DFT results

According to DFT (r2SCAN), the monoclinic AgAu8Pd2 (100) surface (C2/m, monoclinic) (14.0-Å-thick slab) has a surface energy of 1.38 J/m2.

According to MACE-MPA-0 (machine-learned potential), the neutral Mg vacancy in monoclinic Al3InMg2O8 (C2/m, monoclinic) (28-atom supercell, referenced to the pure elements) has a defect formation energy of 8.04 eV.

At the DFT (PBEsol) level, tetragonal PbSn3F12 (P4/mmm, tetragonal) (remark: doubtful: the cell's symmetry or starting geometry may have kept it from a lower structure) shows a mean electron mass of 0.50 m_e.

At the BEEF-vdW level, a 2D slab of orthorhombic InSbTe3 (Pnma, orthorhombic) (N = 3 layers) shows an ionization energy of 5.15 eV.

According to hybrid DFT (HSE06), the neutral Mg vacancy in orthorhombic Rh2MgSi (Cmcm, orthorhombic) (24-atom supercell, referenced to the pure elements) (remark: doubtful: it includes the strain energy of another functional's geometry) has a defect formation energy of 2.98 eV.

According to DFT (r2SCAN), YAgSe2 (P-421m) has an energy of formation of -1.45 eV/atom.

In experiments on AlPrGe (I41md), the volume is 22.07 Å³/atom (diffraction). At the DFT (PBEsol) level, tetragonal AlPrGe (I4_1md, tetragonal) shows a volume of 21.6 Å³/atom.

According to DFT (r2SCAN), the (11-20) surface of LaScSe2 (R-3m) (11.9 Å film) has a mean distance to the nearest neighbour of 2.757 Å, a distance between the film's outermost nuclei of 10.30 Å and a shortest distance between two atoms of 2.565 Å.

At the DFT (r2SCAN) level, the rhombohedral Sn2Ag3Ni3 (11-20) surface (R-3m, rhombohedral) (4.3-Å-thick slab) shows a mean distance to the nearest neighbour of 2.519 Å, a distance between the film's outermost nuclei of 2.662 Å and a shortest distance between two atoms of 2.277 Å.

According to HISS, orthorhombic Mo2W2Ta3 (Fmmm, orthorhombic) has a density of states within about 0.4 eV of the Fermi level of 0.529 states/eV per atom.

According to DFT (PBEsol), monoclinic Pb4O7Br (C2/m, monoclinic) (far configuration) (remark: doubtful) has an interaction energy of the pair (negative for attraction) of -0.408 eV.

At the SCAN level, a neutral vanadium-on-Au antisite defect in tetragonal VAuAg2S4 (I-42m, tetragonal) (32-atom supercell, referenced to the pure elements) (remark: doubtful: it includes the strain energy of another functional's geometry) shows a defect formation energy of -1.94 eV.

At the DFT (LDA) level, Ag replacing Pt in rhombohedral PtN2O2 (R-3m, rhombohedral) (site fraction 1/7) shows a net spin moment of the cell of 1.084 μB and a largest spin moment on one atom of 0.342 μB.

According to DFT (PBEsol), the neutral Pd vacancy (site 3 of 5) in tetragonal Ag3Pd12Rh (P4/mmm, tetragonal) (32-atom supercell, referenced to the pure elements) has a defect formation energy of 1.35 eV.

According to DFT (PBEsol), a (100) film of Ti2NbC (about 10 Å thick (on the ordered crystal's own axes), with Cr for the outermost Ti) has a density of states within about 0.2 eV of the Fermi level of 1.029 states/eV per atom, a spin polarisation near the Fermi level of 3.61 % and a largest spin moment on one atom of 0.839 μB.

According to PBEsol+DMFT, W replacing Mo in D019 Co3Mo (P6_3/mmc, hexagonal) (W doping level: 25%) has a largest lasting moment of a d shell in the paramagnet of 0.235 μB and a largest instantaneous moment of a d shell of 1.766 μB.

According to DFT (r2SCAN), a neutral Ru-on-Sr antisite in Sr2ScRuO6 (R-3) (30-atom cell) (remark: not the ground state) has a largest spin moment on one atom of 1.702 μB.

According to DFT (r2SCAN), I replacing Te in monoclinic CdCu2SiS2Te2 (C2, monoclinic) (site fraction 1/8) has a lattice constant a of 12.31 Å, a lattice constant b of 5.836 Å, a lattice constant c of 5.802 Å, a mean distance from the doped site to its 4 nearest neighbours of 2.824 Å and a change in volume per atom of 1.339 %.

At the r2SCAN+SOC level, rhombohedral Al2Ga2Rh3 (R-3m, rhombohedral) shows a density of states within about 0.2 eV of the Fermi level of 0.459 states/eV per atom.

At the MGGAC level, orthorhombic Al3GaInAs3Sb2 (C222, orthorhombic) shows a calculated band gap of 1.88 eV.

At the MACE-MPA-0+D3(BJ) (machine-learned potential) level, a 2D slab of monoclinic GaInSe2 (C2/m, monoclinic) (N = 2 layers) shows a cleavage energy of 0.28 J/m2.

At the rev-vdW-DF2 level, monoclinic Cu3Ca2SrO6 (C2/m, monoclinic) shows a density of states within about 0.4 eV of the Fermi level of 0.196 states/eV per atom.

At the DFT (r2SCAN) level, cubic Ni7Cr (Fm-3m, cubic) shows a density of states within about 0.4 eV of the Fermi level of 1.201 states/eV per atom, a spin polarisation near the Fermi level of -27.52 % and a largest spin moment on one atom of 2.713 μB.

At the hybrid DFT (HSE06) level, Sn replacing P (site 5 of 7) in monoclinic Ag3P11 (Cm, monoclinic) (site fraction 1/22) shows a substitution energy of 0.97 eV.